First-principles data

At the PBEsol level, Cd2Zn2S3Se in Pm (remark: doubtful: it includes the strain energy of another functional's geometry) shows an enthalpy of formation of -0.6 eV/atom.

At the PBE level, IrCo5 in Amm2 (ε_biax = +2% in the (100) plane, all other strains zero) shows a N(E) within ~0.2 eV of EF of 1.103 states/eV per atom, a DOS spin polarization near EF of -31.21 %, a maximum atom-resolved spin moment of 1.784 μB, an E(ε) − E(0) of 14.43 meV atom⁻¹ and an avg. in-plane stress (+ = tension) of 9.732 GPa.

At the PBEsol level, KSc2CuO4 in C2/m (at 4 GPa) shows an average volume per atom of 13 Å³ per atom.

At the optB88-vdW level, Ta2TiMoS8 in Pmm2 ((010)-plane biaxial strain: -0.5%) shows an average volume per atom of 19 Å³ per atom.

According to PBEsol, Sr2ScTaO6 in P4/mmm (+3.6% shear deformation between [110] and [001]) (remark: doubtful) has a directionally averaged hole effective mass (harmonic mean) of 1.450 m_e.

At the PBEsol level, CsFeTe2 in C2/c shows a theoretical band-gap energy of 0.3 eV.

According to PBE, NiTi2 in Fm-3m has an average volume per atom of 17 Å³ per atom. Experiment gives NiTi2 (Fd-3m) a volume of 14.94 Å³/atom (diffraction).

According to PBEsol, Mg3AsH3 in Pm-3m has an elastic constant C44 of 29.53 GPa.

According to PBE+D3(BJ), WSeTe in P63mc has a theoretical direct band gap of 1.393 eV.

At the PBEsol level, TiO2-II in Pbcn shows a largest Ti–ligand distance in the first coordination shell of 2.084 Å.

According to PBE+D3(BJ), ZrMoSe2Te2 in Cm has a N(E) within ~0.2 eV of EF of 0.532 states/eV per atom.

According to PBEsol, BaSrZr2O6 in Pmm2 (-0.5% uniaxial strain parallel to [010]) has a cell parameter a of 4.160 Å, a b of 8.264 Å, a cell parameter along the c axis of 4.178 Å, a crystal density of 5.821 g/cm³, a nearest-neighbor distance averaged over all atoms of 2.208 Å and a smallest first-neighbour distance of strontium of 2.721 Å.

At the LDA level, AlN in F-43m (remark: without LO-TO splitting) shows a highest phonon wavenumber at q = 0 (without LO–TO splitting) of 668 1/cm. Measurements on AlN (F-43m) find a highest zone-centre phonon of 646 cm⁻¹ (film, infrared spectroscopic ellipsometry).

At the optB88-vdW level, a two-dimensional structure of FeS shows a N(E) within ~0.2 eV of EF of 0.541 states/eV per atom.

At the TPSS level, In2GaAlSe6 in R3 (remark: doubtful) shows a N(E) within ~0.2 eV of EF of 0.010 states/eV per atom.

At the GW (G₀W₀@PBE) level, GeSi3 in P-4m2 shows a theoretical band-gap energy of 0.9 eV.

At the LDA+U level, perovskite RbMnF3 in Pm-3m shows a maximum atom-resolved spin moment of 4.617 μB.

At the PET-OMAD-S (machine-learned potential) level, BaSrTi2O6 in P4mm (ε_biax = +2% in the (110) plane, all other strains zero) shows an E(ε) − E(0) of 9.127 meV atom⁻¹ and an avg. in-plane stress (+ = tension) of 5.666 GPa.

At the r2SCAN level, Pb5Se3Te2 in C2/m (-2.4% biaxial strain in the (0001) plane, other dimensions held) shows an E(ε) − E(0) of 12.92 meV atom⁻¹ and an avg. in-plane stress (+ = tension) of -2.843 GPa.

At the PBE+D3(BJ) level, W2Se3Te in Imm2 (-1.2% biaxial strain in the (010) plane) shows a largest Se–ligand distance in the first coordination shell of 2.541 Å and a lattice strain perpendicular to the (010) planes of 0.500 %.

According to PBEsol, Ga4PAs2Sb in I-42m has a lowest zone-centre optic mode frequency (negative when imaginary) of 69.01 1/cm.

At the PBEsol level, ZnS in P63/mmc shows a theoretical direct band gap of 1.751 eV. In the lab, ZnS (sphalerite, F-43m) shows a band gap of 3.6 eV (at Γ).

According to LDA, rock-salt ZnO in Fm-3m has an average volume per atom of 9 Å³ per atom. In the lab, ZnO (P63mc) shows a volume of 11.90 Å³/atom (293 K, diffraction).

According to PET-OMat-S (machine-learned potential), WPdGe2 in P21 has a bulk elastic modulus of 152 GPa.

According to PBEsol, Ce3In in Pm-3m has a N(E) within ~0.2 eV of EF of 3.292 states/eV per atom, a Fermi velocity averaged over the Fermi surface of 1.244 10⁵ m/s, a DOS spin polarization near EF of 34.01 % and a maximum atom-resolved spin moment of 0.584 μB.

At the PBE+D4 level, a sheet of Ga2Te3 shows a workfunction of 5.1 eV.

At the PBE level, Pd4Au3Ag in C2/m (-1.5% biaxial strain in the (100) plane) shows a largest Pd–ligand distance in the first coordination shell of 2.909 Å and a lattice strain perpendicular to the (100) planes of 1.952 %.

According to BLYP, AlB2-type VB2 in P6/mmm has a N(E) within ~0.2 eV of EF of 0.456 states/eV per atom and a Fermi velocity averaged over the Fermi surface of 4.436 10⁵ m/s.

According to PBE, Mn2FeZnC in P4/mmm (+0.8% uniaxial strain parallel to [001]) has a strain averaged over the two transverse directions of -0.244 %.

At the PBEsol level, Nb4RuAlC2 in P-3m1 shows a N(E) within ~0.4 eV of EF of 0.502 states/eV per atom.

At the PBE level, SnSi5C6 in P3m1 shows a directionally averaged hole effective mass (harmonic mean) of 0.581 m_e.

According to SevenNet-0 (machine-learned potential), LuKTe2 in I4/mcm (remark: without LO-TO splitting) has a highest phonon wavenumber at q = 0 (without LO–TO splitting) of 154 1/cm.